First-principles data

When TaMo2 (I4/mmm) is calculated with DFT-PBEsol, the D(E) averaged from about 0.2 eV below to about 0.2 eV above E_F is 0.418 states/eV per atom, the avg. Fermi velocity v_F is 8.165 10⁵ m/s, the G_VRH is 116.1 GPa, the Hill Young's modulus E_H is 303.1 GPa, the elastic stiffness constant C11 is 457.0 GPa and the elastic stiffness constant C12 is 162.7 GPa. When Ni3Si (Pm-3m) (-2.4% uniaxial strain along [110]) is calculated with DFT-PBEsol, the theoretical band gap E_g is 0.00 eV. Experimentally, unstrained Ni3Si (Pm-3m) has a band gap of 0 eV (metallic, no gap). When Cu3Au-type Ir₃Hf (biaxially strained by +2.4% in the (001) plane, cell otherwise fixed) is calculated with DFT-PBEsol, the average distance from each atom to its closest neighbor is 2.808 Å, the minimum first-shell coordination distance d_min of Ir is 2.808 Å and the longest Ir–neighbour distance in the first coordination sphere is 2.841 Å. When vacancy-ordered double perovskite Rb2ZrCl6 (Fm-3m) (on the lattice of Rb2TiCl6) is calculated with r2SCANh, the theoretical band gap E_g is 4.72 eV. When β-brass (ZnCu) is calculated with DFT-PBEsol, the elastic stiffness constant C44 is 98.91 GPa, the isotropically averaged Drude plasma energy is 9.752 eV, the mean ρ_0 × λ over crystal directions is 7.030 10⁻¹⁶ Ω m² and the ν_VRH is 0.374. As measured, it has a C44 of 82.4 GPa (bcc, single crystal, ordered) and a Poisson's ratio of 0.356 (298 K, adiabatic, Hill average of single-crystal elastic constants, ultrasonic). When MgAgAs-type PtTiGe (under 6 GPa) is calculated with PET-OMAD-S (machine-learned potential), the volume is 16.7 Å³/atom. We ran DFT-PBEsol on ordered InSb₀.₂₅P₀.₇₅ (#215) and found that its bulk modulus K is 58 GPa. We ran rSCAN on GaAlP2 (P3m1) and found that its formation enthalpy is -0.64 eV atom⁻¹. When ordered Li₂Se₀.₂₅S₀.₇₅ (#221) is calculated with DFT-PBE, the polycrystalline shear wave velocity is 3.953 km/s and the Debye temperature Θ_D from the average sound velocity is 513.0 K. When Nb2ZrTiN4 (P4mm) is calculated with DFT-PBEsol, the volume is 10.6 Å³/atom. We ran DFT-PBEsol on MgCu2-type Al₂Sc and found that its ρ is 3.078 g/cm3, its average distance from each atom to its closest neighbor is 2.815 Å, its cell parameter a is 7.530 Å and its ⟨d_NN⟩ (Sc site, 16-fold coordination) is 3.156 Å. In experiments on Al2Sc (Fd-3m), the density is 3.017 g/cm³ (X-ray density) and a = 7.579 Å (MgCu2 type). When rhombohedral Bi (#166) (under 1 GPa) is calculated with DFT-PBEsol, the bulk modulus K is 45 GPa. As measured, Bi (R-3m) at ambient pressure has a bulk modulus of 33 GPa (298 K). When altaite (PbTe) (biaxial ε_∥ = +0.75%, (001) plane) is calculated with PBE0, the theoretical band gap E_g is 1.62 eV. As measured, unstrained PbTe (cubic, Fm-3m) has a band gap of 0.31 eV (298 K). We ran rev-vdW-DF2 on beta-W-type InNb₃ and found that its volume is 18.8 Å³/atom. Measurements on InNb3 (Pm-3n) find a volume of 18.64 Å³/atom (diffraction). When ordered Ge₀.₂₅Si₀.₇₅ (#156) (-1.5% [0001] uniaxial strain, lateral dimensions fixed) is calculated with DFT-PBEsol (remark: doubtful: the gap is so narrow that the bands may be inverted), the reciprocal of the direction-averaged inverse hole effective mass is 0.206 m_e. When K₂HBr (#123) is calculated with DFT-PBEsol, the Debye temperature Θ_D from the average sound velocity is 214.3 K.